Calculated properties

HSE06 gives trigonal LiScSTe (#156) (lattice fixed to that of LiLuSTe) (remark: without LO-TO splitting) a maximum zone-center phonon frequency (no LO-TO splitting) of 344 cm⁻¹. GGA-PBEsol gives tetragonal Fr₂BaCl₄ (#139) (remark: without LO-TO splitting) a maximum zone-center phonon frequency (no LO-TO splitting) of 227 cm⁻¹. HSE06 gives tetragonal Sc₂NbZn (#123) (-3.6% biaxial strain in (100), no Poisson relaxation) (remark: without LO-TO splitting) a maximum zone-center phonon frequency (no LO-TO splitting) of 258 cm⁻¹. PET-MAD-S 1.6 (machine-learned potential) gives tetragonal TaNbZn (#129) (remark: without LO-TO splitting) a maximum zone-center phonon frequency (no LO-TO splitting) of 203 cm⁻¹. HSE06 predicts that monoclinic K₂CaZrS₄ (#10) (remark: without LO-TO splitting) has a maximum zone-center phonon frequency (no LO-TO splitting) of 312 cm⁻¹. MACE-MPA-0 (machine-learned potential) predicts that tetragonal Ru₃Pt₂Ni (#123) (remark: without LO-TO splitting) has a maximum zone-center phonon frequency (no LO-TO splitting) of 206 cm⁻¹. PET-MAD-S 1.6 (machine-learned potential) gives rhombohedral In₂PBi (#160) (remark: without LO-TO splitting) a maximum zone-center phonon frequency (no LO-TO splitting) of 313 cm⁻¹. PET-OMat-S (machine-learned potential) predicts that trigonal CdHgZn₂Se₄ (#156) (P = 2 GPa) (remark: without LO-TO splitting) has a maximum zone-center phonon frequency (no LO-TO splitting) of 224 cm⁻¹. GGA-PBEsol predicts that Hg4ZnS5 (I-4m2) (on the lattice of Cd4ZnS5) (remark: without LO-TO splitting) has a maximum zone-center phonon frequency (no LO-TO splitting) of 292 cm⁻¹. PET-OMat-S (machine-learned potential) predicts that Ag2CdSnSTe3 (Cm) (-3% uniaxial strain along [010], other dimensions held) (remark: without LO-TO splitting) has a maximum zone-center phonon frequency (no LO-TO splitting) of 280 cm⁻¹. MACE-MPA-0 (machine-learned potential) gives trigonal Mg₃Mn₂HgSe₆ (#156) (remark: not the ground state; without LO-TO splitting) a maximum zone-center phonon frequency (no LO-TO splitting) of 282 cm⁻¹. GGA-PBEsol gives orthorhombic GaBNP (#26) (remark: without LO-TO splitting) a maximum zone-center phonon frequency (no LO-TO splitting) of 861 cm⁻¹. GGA-PBEsol gives D022 NbPd₃ (remark: without LO-TO splitting) a maximum zone-center phonon frequency (no LO-TO splitting) of 211 cm⁻¹. SevenNet-0+D3(BJ) (machine-learned potential) predicts that orthorhombic SiHF₃ (#36) (P = 3 GPa) (remark: without LO-TO splitting) has a maximum zone-center phonon frequency (no LO-TO splitting) of 2599 cm⁻¹. r²SCAN gives In3GaSbAs3 (Amm2) (remark: without LO-TO splitting) a maximum zone-center phonon frequency (no LO-TO splitting) of 231 cm⁻¹. HSE06 gives monoclinic Ca₃Sn₂PbTe₆ (#12) (+0.5% (001) biaxial strain) (remark: without LO-TO splitting) a maximum zone-center phonon frequency (no LO-TO splitting) of 162 cm⁻¹. HISS predicts that TiC (P-6m2) (remark: without LO-TO splitting) has a maximum zone-center phonon frequency (no LO-TO splitting) of 396 cm⁻¹. HSE06 gives scheelite-type CaMoO₄ (#88) (-0.5% (110) biaxial strain) (remark: without LO-TO splitting) a maximum zone-center phonon frequency (no LO-TO splitting) of 928 cm⁻¹. In the lab, unstrained CaMoO4 (I41/a) shows a highest zone-centre phonon of 879 cm⁻¹ (spontaneous Raman). HSE06 predicts that trigonal MgCdSTe (#156) (+1% axial strain in the [0001] direction) (remark: without LO-TO splitting) has a maximum zone-center phonon frequency (no LO-TO splitting) of 340 cm⁻¹. MACE-MPA-0 (machine-learned potential) predicts that rhombohedral InGaNAs (#160) (-3% (0001) biaxial strain) (remark: without LO-TO splitting) has a maximum zone-center phonon frequency (no LO-TO splitting) of 455 cm⁻¹. PBEsol+SOC gives cubic Hf₃Sn (#221) (remark: without LO-TO splitting) a maximum zone-center phonon frequency (no LO-TO splitting) of 160 cm⁻¹. SevenNet-l3i5 (machine-learned potential) predicts that Ni5AuSn6 (R-3) (-0.75% biaxial strain in the (0001) plane) (remark: without LO-TO splitting) has a maximum zone-center phonon frequency (no LO-TO splitting) of 234 cm⁻¹. MACE-MPA-0 (machine-learned potential) gives FeGa2Te4 (P-42m) (remark: not the ground state; without LO-TO splitting) a maximum zone-center phonon frequency (no LO-TO splitting) of 208 cm⁻¹. HSE06 gives orthorhombic Ni₂AuGa (#65) (remark: without LO-TO splitting) a maximum zone-center phonon frequency (no LO-TO splitting) of 259 cm⁻¹.